First-principles data

## MgCd₂SSe₂ [Immm, No. 71]
optB88-vdW results
remark: doubtful: the gap is so narrow that the bands may be crossed or inverted
calculated smallest direct gap: 0.357 eV

## YGaSe₃ [P3m1, No. 156]
r²SCAN+rVV10 results
electron effective mass: 0.15 m_e

## YLuHgO₂ [I4mm, No. 107]
hybrid DFT (HSE06) results
formation energy: -2.61 eV/atom

## CsScHgBr₆ [P312, No. 149], external pressure of 1 GPa
GW (G₀W₀@r²SCAN) results
calculated smallest direct gap: 4.166 eV

## ScPdAg [P6₃/mmc, No. 194]
SCAN results
density of states within about 0.2 eV of the Fermi level: 0.598 states/eV per atom

## wurtzite-stannite MgCu₂SiSe₄, applied [010]–[100] shear of +6.75%
hybrid DFT (HSE06) results
calculated smallest direct gap: 2.045 eV

## Ta₂Nb₂VN₅ [P6̄m2, No. 187]
DFT (r2SCAN) results
formation energy: -1.30 eV/atom

## Sc4Pd3PtBi4 [P-43m]
DFT-PBEsol results
lowest optical phonon at the zone centre (negative if imaginary): 71.01 cm⁻¹

## MgTe2 [Pnnm]
DFT (LDA) results
volume: 28.7 Å³/atom
experiment: MgTe2 (Pa-3): volume 28.89 Å³/atom (diffraction)

## SbB3N4 [P-4m2]
optB86b-vdW results
formation energy: -0.51 eV/atom

## CoRu₃Ni₄ [P4/mmm, No. 123]
DFT-PBEsol results
elastic constant C13: 215.6 GPa
elastic constant C33: 336.4 GPa
elastic constant C44: 186.4 GPa
largest spin moment on one atom: 1.779 μB
Poisson's ratio (Hill average): 0.299
longitudinal speed of sound in a polycrystal: 6.376 km/s

## Cs2SnCl4Br2 [C2/m]
vdW-DF2 results
remark: doubtful
hole mass (harmonic mean over directions): 2.431 m_e

## Rb2LuGaBr5Cl [P1]
hybrid DFT (HSE06) results
formation energy: -1.81 eV/atom

## Y2Sc2AlN5 [R-3m]
DFT-PBEsol results
elastic constant C44: 127.4 GPa
Poisson's ratio (Hill average): 0.236
longitudinal speed of sound in a polycrystal: 8.433 km/s
transverse speed of sound in a polycrystal: 4.957 km/s
elastic Debye temperature: 718.0 K

## LiSb₃O₄Cl₂ [Amm2, No. 38], under biaxial strain of +3% in the (100) plane
hybrid DFT (HSE06) results
calculated band gap: 2.87 eV

## WC-type tantalum carbide [P6̄m2, No. 187], applied [112̄0]–[11̄00] shear of +3.38%
DFT (r2SCAN) results
mean distance to the nearest neighbour: 2.256 Å
shortest distance from C to its first shell of neighbours: 2.256 Å
longest distance from C to its first shell of neighbours: 2.278 Å

## LiSnAs [R3̄m, No. 166]
hybrid DFT (HSE06) results
calculated band gap: 0.00 eV

## Mg₂SnGeO₆ [C2/m, No. 12]
DFT-PBEsol results
remark: doubtful
hole mass (harmonic mean over directions): 1.957 m_e

## Al2WO6 [P-31m], -1.2% biaxial strain in the (0001) plane
DFT (r2SCAN) results
static dielectric constant: 22.6

## TiTaNbC3 [P-3m1]
hybrid DFT (HSE06) results
remark: without LO-TO splitting
highest zone-center phonon: 730 cm-1

## TiCuGe [P4/nmm, No. 129]
SevenNet-l3i5 (machine-learned potential) results
remark: without LO-TO splitting
highest zone-center phonon: 261 cm-1

## MgSc2Se [R-3m]
DFT-PBEsol results
bulk modulus: 56 GPa

## CoIr₃Sb₄Te₄ [R3, No. 146]
HSE03 results
calculated smallest direct gap: 1.242 eV

## lithium oxide (Li₂O) [P4₂/mnm, No. 136], -0.75% axial strain in the [100] direction
vdW-DF-C09 results
energy relative to the unstrained cell: 0.054 meV/atom
uniaxial stress, positive in tension: 0.093 GPa

## Li2PbSe2 [P-3m1]
PET-OMAD-S (machine-learned potential) results
bulk modulus: 38 GPa

## Li2Al [Cmmm]
LDA (VWN) results
calculated band gap: 0.00 eV

## Ga2AlN3 [P3m1], +3% uniaxial strain along [0001]
PBEsol on HSE06 bands + spin-orbit coupling results
electron mobility at 300 K (mean over directions): 1428 cm²/(V s)
electron mobility at 300 K (along the stress): 1536 cm²/(V s)
electron mobility at 300 K (across the stress, on average): 1373 cm²/(V s)
hole mobility at 300 K (mean over directions): 60.39 cm²/(V s)
hole mobility at 300 K (along the stress): 12.09 cm²/(V s)
hole mobility at 300 K (across the stress, on average): 84.54 cm²/(V s)

## cobalt pyrophosphate (Co₂P₂O₇) [C2/m, No. 12]
DFT-PBEsol results
lowest optical phonon at the zone centre (negative if imaginary): 54.25 cm⁻¹

## GeSi₂C₂Sn [P3m1, No. 156], applied [11̄00]–[112̄0] shear of +1.8%
HSE12s results
density of states within about 0.2 eV of the Fermi level: 0.097 states/eV per atom

## fcc Ir [Fm-3m]
hybrid DFT (HSE06) results
density of states within about 0.2 eV of the Fermi level: 0.700 states/eV per atom
mean Fermi velocity: 9.853 10⁵ m/s

## Ba₂InO₃F [P4/nmm, No. 129]
hybrid DFT (HSE06) results
lattice constant a: 4.172 Å
lattice constant c: 13.95 Å
density: 6.245 g/cm³
mean distance to the nearest neighbour: 2.339 Å

## InGa₃AlP₅ [R3m, No. 160]
DFT-PBEsol results
remark: doubtful
static dielectric constant: 12.6